Calculated properties

crystal, space group, case, functional, remark, calculated direct band gap [eV], measured
CuCd(SeO₃)₂, P2₁/c, -, r2SCANh, -, 3.25, -
Ag₇PbP₃S₁₂, P2₁/c, r2SCAN-optimized structure, HSE06, it relaxed far from the starting structure, 2.66, -
LiV₃O₈, P2₁/m, -, HSE06, -, 3.42, -
tetragonal TlInSe₂, I4/mcm, geometry: r2SCAN-rVV10, r2SCAN0, -, 1.99, "smallest direct gap 1.36 eV (TlSe type, single crystal, forbidden direct transition, extrapolated to zero pressure, optical absorption)"
rock-salt CsH, Fm3̄m, -, rev-vdW-DF2, -, 2.19, band gap 4.4 eV (at zero pressure)
Y₃Ga₅O₁₂ garnet, -, -, BEEF-vdW, -, 3.40, "optical gap 5.5 eV (295 K, absorption onset)"
wurtzite-derived ZnSiN₂, -, -, HSE06+D3, -, 5.35, -
Er₂CdS₄ spinel, -, -, vdW-DF3-opt2, 4f levels left out, 1.04, "optical gap 1.8 eV (spinel, approximate, optical absorption)"
ZnIn2Te4, I-4, on the r2SCAN+rVV10 structure, G0W0@HSE06, -, 2.06, smallest direct gap 1.87 eV (reflectivity)
trigonal Li₂ZrF₆, -, -, B3LYP, -, 9.29, -
Cd₄P₂I₃, Pbca, -, "r2SCAN, corrected for spin-orbit coupling", -, 1.90, -
Na₂ZnGe₂S₆, Cc, r2SCAN-optimized structure, G0W0@r2SCAN, -, 4.20, band gap 3.25 eV